Ti4GaC2Se (P-6m2), vanadium dopant on a Ti site (site 2 of 2), 1 in 16 by r2SCAN => substitution energy 0.67 eV
PdTl6 (P4/mmm) by r2SCAN => density of states within about 0.4 eV of the Fermi level 0.459 states/eV per atom
InAu2Sb (P4/mmm) by HSE06 => density of states within about 0.4 eV of the Fermi level 0.346 states/eV per atom
Cd4SnS4Se (Cm), neutral V_Cd center (site 4 of 4), 30-atom cell by r2SCAN => density of states within about 0.4 eV of the Fermi level 0.150 states/eV per atom
RuRhGa2 (P4/mmm), neutral Rh_Ga center, 32-atom cell by BEEF-vdW => density of states within about 0.4 eV of the Fermi level 0.500 states/eV per atom
NbNi2Zn3 (P4/mmm), Pt substituting for Ni, 1 in 8 by r2SCAN => density of states within about 0.4 eV of the Fermi level 0.498 states/eV per atom
ferberite (FeWO4) (P2/c) by r2SCAN => volume 11.0 Å³ per atom; vs lab value: volume 11.26 Å³/atom (diffraction)
Ca3SiO4Br2 (010) surface (P-1), 14.6 Å film by HSE06 => ionization energy 6.93 eV
Ta2W5 (C2/m) by BEEF-vdW (remark: doubtful: it includes the strain energy of another functional's geometry) => formation energy -0.08 eV per atom
chalcopyrite CdSnP2, Ca_Cd center, 1 in 8 by r2SCAN => lattice constant a 5.988 Å, lattice constant c 11.58 Å, mean distance from the doped site to its 4 nearest neighbours 2.736 Å, change in volume per atom 1.724 %
Mo5Cr4 (I4/mmm), neutral V_Cr center, 27-atom cell by OFR2 (remark: doubtful) => density of states within about 0.4 eV of the Fermi level 0.797 states/eV per atom
La3Au3Sb4 (I-43d), P_Sb center, 1 in 16 by DD-r2SCANH => theoretical widest gap near the Fermi level 0.982 eV, theoretical gap between filled and empty levels 0.982 eV; vs lab value: undoped La3Au3Sb4 (I-43d): band gap 0.15 eV (polycrystal, optical reflectivity)
FeIr3 (P4/mmm) by r2SCAN => density of states within about 0.4 eV of the Fermi level 0.901 states/eV per atom, largest spin moment on one atom 3.090 μB
Ca2Pt4Zn3Ga (P-4m2), neutral Ga_Pt center (site 1 of 3), 30-atom cell, from the pure elements by HSE06 (remark: doubtful: it includes the strain energy of another functional's geometry) => formation energy 1.35 eV
W6PdIr (Pm-3) by HSE06 => density of states within about 0.4 eV of the Fermi level 0.717 states/eV per atom
Ag2HgGeSe2Te2 (110) surface (Fmm2), 9.2 Å film by PBEsol => surface energy 0.28 J/m²
beta-ZnP2, Al_Zn center (site 1 of 2), 1 in 8 by HSE06 => substitution energy 0.62 eV
ZrIrP (100) surface (Pnma), 6.5 Å film by r2SCAN => surface energy 2.40 J/m²
Y4O (Pm-3m), Cl_O center, 1 in 8 by LDA (remark: doubtful: it includes the strain energy of another functional's geometry) => substitution energy 3.01 eV
Bi2In2Sb2Te9 (C2/m) by r2SCAN+D3(BJ) => formation energy -0.26 eV per atom
MnAsSe4 (C2/m), atomically thin sheet, 2 layers by rVV10 => mean distance to the nearest neighbour 2.511 Å, height between the outermost atoms 8.898 Å, mean spacing of the layers 5.904 Å
Tl2ReBr6 (C2/m) by DD-r2SCANH (remark: not the ground state) => theoretical widest gap near the Fermi level 2.701 eV, theoretical gap between filled and empty levels 2.701 eV, largest spin moment on one atom 2.659 μB
W2TiMoS8 (Pmm2), O substituting for S (next to 2 Mo and 1 W), 1 in 32 by HSE06+D3(BJ) => density of states within about 0.4 eV of the Fermi level 0.161 states/eV per atom
Hf2VSnSe8 (P2/m), atomically thin sheet, 2 layers by HSE06+D3(BJ) (remark: not the ground state; doubtful: the cells may differ in a second way, such as a distortion that only some of them made, so their differences needn't come from the stated change) => theoretical band gap 0.58 eV
SrScAgTe3 (P21/m), Mg substituting for Ag, 1 in 4 by r2SCAN => lattice constant a 8.771 Å, lattice constant b 4.338 Å, lattice constant c 9.876 Å, mean distance from the doped site to its 6 nearest neighbours 2.845 Å, change in volume per atom 1.049 %
SnGeSi (I-4m2) by HSE06 => theoretical widest gap near the Fermi level 0.749 eV, theoretical gap between filled and empty levels 0.749 eV
LaBiTe (Pnma), (100) surface, 12.0 Å film by HSE06 => theoretical band gap 0.00 eV
Ta2Nb3C2N3 (P3m1), neutral V_Nb center (site 2 of 3), 40-atom cell by r2SCAN+SOC => density of states within about 0.4 eV of the Fermi level 0.386 states/eV per atom
BaCeN2 (P63/mmc), (11-20) surface, 9.1 Å film by HSE06 => electron affinity 1.05 eV
TaSe3 (P2_1/m), atomically thin sheet, 1 layer by LDA => work function 5.24 eV
Sr2Pd2In3 (C2/m), Sn_In center (4-fold site), 1 in 12 by HSE06 => density of states within about 0.4 eV of the Fermi level 0.414 states/eV per atom
ordered Ta2.5Nb0.5S4 (Pm) by PBEsol => volume 18.7 Å³ per atom